{"compound": "2H-silicon carbide", "system": "uniaxial strain ∥ [0001]: -0.5%", "method": "r2SCAN", "lattice constant a [Å]": 3.076, "lattice constant c [Å]": 5.022, "density [g/cm³]": 3.237, "mean distance to the nearest neighbour [Å]": 1.881, "shortest distance from Si to its first shell of neighbours [Å]": 1.881, "longest distance from Si to its first shell of neighbours [Å]": 1.890, "expt.": "unstrained SiC (2H wurtzite, P63mc): a = 3.079, c = 5.053 Å (single crystal, X-ray diffraction); unstrained SiC (α (2H), P63mc): density = 3.18 g/cm³ (single crystal, whiskers)"}
{"compound": "NbMoCo₆", "space_group": "P6̄m2", "method": "SevenNet-0 (machine-learned potential)", "lowest optical phonon at the zone centre (negative if imaginary) [cm⁻¹]": 84.32}
{"compound": "Mg₆AgSb", "space_group": "Amm2", "method": "PET-OMat-S (machine-learned potential)", "lowest optical phonon at the zone centre (negative if imaginary) [cm⁻¹]": 40.48}
{"compound": "FeCo₂S₄", "space_group": "Fd3̄m", "method": "r2SCAN", "remark": "doubtful: it includes the strain energy of another functional's geometry", "formation energy [eV per atom]": -0.41}
{"compound": "permingeatite (Cu₃SbSe₄)", "system": "(001) biaxial strain, ε = +3%", "method": "PBEsol", "density of states within about 0.2 eV of the Fermi level [states/eV per atom]": 0.357, "energy relative to the unstrained cell [meV/atom]": 7.767, "mean in-plane stress, positive in tension [GPa]": 1.828}
{"compound": "Al₃B₅N₈", "space_group": "Pmm2", "method": "vdW-DF-cx", "mean electron effective mass [electron masses]": 0.89}
{"compound": "Ba2ZrTiO6", "space_group": "P4/mmm", "system": "+0.5% uniaxial strain along [001]", "method": "MACE-MPA-0 (machine-learned potential)", "energy relative to the unstrained cell [meV/atom]": 0.261, "uniaxial stress, positive in tension [GPa]": 1.163}
{"compound": "AlAs (aluminum arsenide)", "space_group": "P6₃/mmc", "method": "rev-vdW-DF2", "remark": "without LO-TO splitting", "highest zone-center phonon frequency [cm⁻¹]": 425, "expt.": "AlAs (zinc blende, F-43m): highest zone-centre phonon = 363 cm⁻¹ (Raman)"}
{"compound": "MgHf₂O₅", "space_group": "Cmcm", "system": "with the lattice vectors of MgTi₂O₅", "method": "LDA+U", "remark": "doubtful", "hole mass (harmonic mean over directions) [m_e]": 1.311}
{"compound": "TaNbO₅", "space_group": "C2/m", "system": "uniaxial strain ∥ [010]: -2%", "method": "PET-OMat-S (machine-learned potential)", "energy relative to the unstrained cell [meV/atom]": 7.577, "uniaxial stress, positive in tension [GPa]": -7.478}
{"compound": "LaIr₅", "space_group": "P6/mmm", "method": "CHGNet 0.3.0 (machine-learned potential)", "volume [Å³ per atom]": 18.2, "expt.": "volume = 17.68 Å³/atom (diffraction)"}
{"compound": "2H-AuAlO₂", "space_group": "P6₃/mmc", "method": "PBEsol", "hole mass (harmonic mean over directions) [m_e]": 1.556}
{"compound": "Ta₅W₂C₇", "space_group": "R3̄m", "method": "PET-OMat-S (machine-learned potential)", "volume [Å³ per atom]": 11.0}
{"compound": "Al₃As₂Sb", "space_group": "P3m1", "method": "PET-MAD-S 1.6 (machine-learned potential)", "formation energy [eV per atom]": -0.46}
{"compound": "cubic cobalt(II,III) oxide", "system": "(111) biaxial strain, ε = +2.4%", "method": "PET-OMat-S (machine-learned potential)", "energy relative to the unstrained cell [meV/atom]": 11.90, "mean in-plane stress, positive in tension [GPa]": 8.028}
{"compound": "Ti₄Ni₄GeSi₃", "space_group": "Pm", "system": "external pressure of 12 GPa", "method": "PBEsol", "lattice constant a [Å]": 5.990, "lattice constant b [Å]": 3.574, "lattice constant c [Å]": 6.870, "density [g/cm³]": 6.584, "mean distance to the nearest neighbour [Å]": 2.342, "shortest distance from Ge to its first shell of neighbours [Å]": 2.299}
{"compound": "CaAgZn", "space_group": "C2/m", "system": "(001) biaxial strain, ε = +0.75%", "method": "WC", "volume [Å³ per atom]": 21.3}
{"compound": "GaTe", "system": "sheet, -0.75% biaxial strain in its plane", "method": "PBE+D3(BJ)", "hole mass (harmonic mean over directions) [m_e]": 2.554, "energy relative to the unstrained cell [meV/atom]": 0.975, "mean in-plane stress, positive in tension [N/m]": -0.573}
{"compound": "ZrNbN₂", "space_group": "P4/mmm", "system": "uniaxial strain ∥ [110]: -1%", "method": "PBE", "volume [Å³ per atom]": 11.4}
{"compound": "Ti₇NiSi₈", "space_group": "Cm", "system": "external pressure of 4 GPa", "method": "PET-OMat-S (machine-learned potential)", "volume [Å³ per atom]": 14.3}
{"compound": "AgLi₃Se₂", "space_group": "R3̄m", "method": "PET-MAD-S 1.6 (machine-learned potential)", "elastic constant C11 [GPa]": 66.30, "elastic constant C12 [GPa]": 37.78, "elastic constant C13 [GPa]": 14.19, "elastic constant C33 [GPa]": 78.34, "elastic constant C44 [GPa]": -24.56}
{"compound": "TiW", "space_group": "Cmmm", "system": "-2% biaxial strain in the (001) plane", "method": "LDA", "density of states within about 0.2 eV of the Fermi level [states/eV per atom]": 1.406, "mean Fermi velocity [10⁵ m/s]": 4.076}
{"compound": "ZrTiSi4", "space_group": "C2/m", "system": "-1% biaxial strain in the (010) plane", "method": "PET-MAD-S 1.6 (machine-learned potential)", "energy relative to the unstrained cell [meV/atom]": 2.101, "mean in-plane stress, positive in tension [GPa]": -2.163}
{"compound": "InAl₃O₆", "space_group": "R3", "system": "(0001) biaxial strain, ε_∥ = +2.4%, ε_⊥ = 0", "method": "MACE-MPA-0 (machine-learned potential)", "energy relative to the unstrained cell [meV/atom]": 17.75, "mean in-plane stress, positive in tension [GPa]": 11.46}